DFT results

compound  symmetry  case  theory  volume per atom [Å3/atom]  expt.
tetragonal Ba3Ge4  P42/mnm, #136  -  PBEsol  29.7  volume = 31.93 Å³/atom (diffraction)
SrC2-II  C2/c  -  r2SCAN+rVV10  19.0  volume = 19.25 Å³/atom (diffraction)
rhombohedral InSn4Te2  R3m, #160  -  r2SCAN  35.5  -
tetragonal Mg4CdO5  I4/m, #87  -  HSE06  10.2  -
lithiowodginite (LiTa3O8)  -  -  r2SCAN  11.5  volume = 11.41 Å³/atom (diffraction)
tetragonal LuHf2Pt3Sn2Bi  P-4m2, #115  -  r2SCAN  22.2  -
2H-niobium ditelluride  -  treated as non-magnetic  r2SCAN+rVV10  27.4  NbTe2 (C2/m): volume = 26.20 Å³/atom (diffraction)
triclinic SnGe9  P-1, #2  -  r2SCAN  24.0  -
orthorhombic Rb4SrO2(O2)  Cccm, #66  -  HSE06  23.8  -
monoclinic Pb2O3 (lead sesquioxide)  P21/c, #14  -  r2SCAN  17.7  volume = 15.28 Å³/atom (diffraction)
Ba3Cu2ScInO5Te2  Cmcm  -  HSE06  18.9  -
triclinic SbAs2I9  P1, #1  -  r2SCAN+rVV10  38.7  -
Ni6GeSi  P4/mmm  -  r2SCAN  10.7  -
monoclinic LuZnGaO4  P2/m, #10  -  r2SCAN  12.2  -
triclinic SrMn3GaAl7Te16  P1, #1  -  HSE06  33.2  -
tetragonal ScAg3  I4/mmm, #139  -  r2SCAN  18.1  -
tetragonal Cu6Au3Be2Zn4  I4/mmm, #139  -  r2SCAN  12.8  -
rhombohedral CsSc2ThAsTe3  R3m, #160  -  r2SCAN  30.9  -
hexagonal WB2S4  P-6m2, #187  -  HSE06+D3  14.7  -
ZrPtGe  F-43m  -  r2SCAN  19.6  ZrPtGe (Pnma): volume = 16.91 Å³/atom (295 K, diffraction)
rhombohedral NaHf4N5  R-3m, #166  -  r2SCAN  12.2  -
trigonal Zn20W6ON24Te  P3, #143  -  r2SCAN  12.6  -
trigonal Na2Ba4C12H7  P-3m1, #164  -  r2SCAN+rVV10  14.2  -
hexagonal WMoSe2S2  P-6m2, #187  -  r2SCAN+rVV10  19.3  -
rhombohedral MoSi2N4  R3m, #160  -  r2SCAN+rVV10  10.3  -
hexagonal RaTiO3  P63/mmc, #194  -  r2SCAN+rVV10  13.6  -
FeSi  Pm-3m  -  PBEsol  10.2  -
triclinic Ba8Sr7Pd(O2)16  P1, #1  -  r2SCAN  15.8  -
hexagonal Nb2PSe2  P63/mmc, #194  -  r2SCAN  19.8  -
triclinic La16In15IrO48  P-1, #2  -  r2SCANh  13.9  -
orthorhombic MoO3 (molybdenum trioxide)  Fdd2, #43  -  r2SCAN  15.1  MoO3 (Pnma): volume = 12.69 Å³/atom (diffraction)
cubic Ba2AgBiO6  Fm-3m, #225  -  r2SCAN  15.0  -